compound  space group  case  method  remark  mean atomic volume [Å^3/atom]  expt.
LiSbO2  Pmma  +2% biaxial strain in the (001) plane  PET-OMAD-S+D3(BJ) (machine-learned potential)  doubtful: it relaxed to a cell whose proportions differ from the given one's by over 8%  12  -
rhombohedral Sb2Se3  R-3m  -  MACE-MPA-0+D3(BJ) (machine-learned potential)  -  26  Sb2Se3 (Pnma): volume = 26.92 Å³/atom (diffraction)
Sc2GaAlO6  R3  -  PBEsol  -  10  -
ordered W0.75Mo0.25O3  P4/mmm, #123  -2.4% (110) biaxial strain  r²SCAN  -  13  -